DFT results

rhombohedral I4 Pb1 Sn1 in No. 166, under biaxial strain of +1% in the (0001) plane; rev-vdW-DF2; calculated Eg^dir: 1.856 eV
B20 MnSi in No. 198; DFT-PBEsol; magnetization M: 0.46 μB per atom [experiment: saturation moment per atom = 0.2 μB (B20, spontaneous moment per Mn; helimagnetic in zero field)]
orthorhombic Ga2 In1 N2 Sb1 in No. 44; r²SCAN+rVV10; calculated E_gap: 0.00 eV
InGaAs2 in P3m1, on the lattice of InGaSb2; PBE0 (remark: doubtful: the run may have ended in a false, metastable or unconverged electronic or spin state); calculated Eg^dir: 0.614 eV [experiment: Ga0.5In0.5As (alloy, F-43m): band gap = 0.72 eV (polycrystal, 300 K, direct, n = 5e16 to 2.5e18 cm-3, photoconductivity)]
HfTiCSi in Pmn21, -2.4% biaxial strain in the (001) plane; SCAN; N(E) within ~0.2 eV of EF: 0.349 states/eV per atom; E(ε) − E(0): 18.62 meV atom⁻¹; mean biaxial stress (tension positive): -9.365 GPa
hexagonal C2 Hf1 Si1 in No. 186; PW91; hole eff. mass (directional harmonic avg.): 0.393 mₑ
cubic Al1 Fe1 Ni1 Ru1 in No. 216; DFT (LDA); N(E) within ~0.2 eV of EF: 0.951 states/eV per atom; mean carrier speed at the Fermi energy: 2.177 10⁵ m/s; spin polarization ratio near the Fermi energy: -58.91 %; highest spin magnetic moment among all atomic sites: 2.815 Bohr magnetons
rock salt LiCl in No. 225; GW (G0W0@PBE); calculated Eg^dir: 9.141 eV [experiment: band gap = 9.4 eV (NaCl structure)]
Sr2TiRuO6 in I4/m, on the lattice of Sr2HfRuO6; DFT-PBE; calculated E_gap: 0.00 eV
rhombohedral Cd1 Mg4 S3 Se2 in No. 160; DFT-r2SCAN; V/N: 24.6 A^3/atom
Pb5S2Se3 in R-3m; DFT (LDA); ΔEf: -0.66 eV per atom
monoclinic Al3 B1 Ga2 N6 in No. 8; PBE0@PBE; calculated E_gap: 5.08 eV
orthorhombic Cd5 Hg2 Se1 Te6 in No. 44, under biaxial strain of +1% in the (001) plane; DFT-r2SCAN; unit-cell edge length a: 4.651 Å; b-axis length: 32.51 Å; lattice parameter c: 6.396 Å; density ρ: 6.209 g/cm^3; average nearest-neighbor distance: 2.793 Å; minimum distance from Te to its nearest neighbors: 2.832 Å
orthorhombic Co1 Fe1 in No. 74; DFT-PBE; magnetization M: 2.20 μB per atom [experiment: Co1 Fe1 (Pm-3m): saturation moment per atom = 2.4 μB (nearly complete atomic order)]
Sc3Al2N5 in C2/m, -3% biaxial strain in the (100) plane; PET-MAD-S 1.6 (machine-learned potential); E(ε) − E(0): 30.30 meV atom⁻¹; mean biaxial stress (tension positive): -16.85 GPa
h-MgO in No. 194, [0001] axis strained uniaxially by +0.75%; AM05; E(ε) − E(0): 0.437 meV atom⁻¹; σ (uniaxial, tension positive): 1.582 GPa
cinnabar-type HgSe in P3221, +2.25% biaxial strain in the (0001) plane, other dimensions held; PET-MAD-S 1.6+D3(BJ) (machine-learned potential); lowest zone-center optical phonon frequency (negative if imaginary): 31.82 cm⁻¹
rhombohedral As2 Mg2 Na1 in No. 166; rev-vdW-DF2; N(E) within ~0.2 eV of EF: 0.326 states/eV per atom; ħω_p (directional average): 3.234 eV; in-plane Drude plasma frequency: 1.696 eV; bare c-axis plasma frequency ωp,c: 5.062 eV; direction-averaged ρλ: 27.51 10⁻¹⁶ Ω m²; ab-plane ρ × λ: 67.87 10⁻¹⁶ Ω m²
hexagonal Cr1 P1 in No. 194; MACE-MPA-0 (machine-learned potential); V/N: 12.4 A^3/atom [experiment: Cr1 P1 (Pnma): volume = 12.47 Å³/atom (diffraction)]
Mo1 Se4 W1, freestanding sheet, under an in-plane biaxial strain of +1%; DFT-r2SCAN; average nearest-neighbor distance: 2.538 Å; geometric thickness (center to center of the outermost atoms): 3.297 Å; minimum distance from Se to its nearest neighbors: 2.535 Å; longest Se–neighbour distance in the first coordination sphere: 2.547 Å
monoclinic B1 Co1 Fe1 in No. 8, uniaxial strain ∥ [010]: +1.6%, transverse dimensions constant; DFT-PBEsol; calculated E_gap: 0.00 eV
rhombohedral Ni1 O3 Zr1 in No. 148; SevenNet-0 (machine-learned potential); lowest zone-center optical phonon frequency (negative if imaginary): 144.9 cm⁻¹
LaRh3 in R-3m, +1% uniaxial strain along [11-20]; PET-OMat-S (machine-learned potential); V/N: 18.5 A^3/atom [experiment: unstrained LaRh3 (R-3m): volume = 18.06 Å³/atom (diffraction)]
rutile GeO2 in No. 136; PET-OMat-S (machine-learned potential) (remark: without LO-TO splitting); ω_max(Γ): 779 cm⁻¹ [experiment: highest zone-centre phonon = 870 cm⁻¹ (rutile, B2g Raman)]
FeCo2Pd in P4mm, +1.2% biaxial strain in the (110) plane; EAM (force field); V/N: 12.4 A^3/atom
tetragonal O8 Sc1 Si2 Ta1 in No. 119; DFT (LDA); ΔEf: -3.38 eV per atom
ZrVF6 in I4/mmm; MACE-MPA-0 (machine-learned potential); V/N: 17.7 A^3/atom [experiment: ZrVF6 (Fm-3m): volume = 16.74 Å³/atom (diffraction)]
CdI2-type MgI2; PBE+D3 (remark: doubtful); V/N: 34.7 A^3/atom [experiment: volume = 34.18 Å³/atom (150 K, diffraction)]
trigonal Ca1 S2 Se1 Zn2 in No. 156; PET-OMat-S+D3(BJ) (machine-learned potential); lowest zone-center optical phonon frequency (negative if imaginary): 18.19 cm⁻¹
orthorhombic O6 Sn5 Zn1 in No. 25, [010] axis strained uniaxially by +2%; r²SCAN+D3(BJ); V/N: 17.2 A^3/atom
TlI in P63/mmc; LDA (VWN); calculated E_gap: 2.59 eV [experiment: TlI (Cmcm): band gap = 2.8 eV]
orthorhombic Hg1 S2 Se2 Zn3 in No. 38, under biaxial strain of -1% in the (010) plane; PBE0@PBE; calculated E_gap: 2.61 eV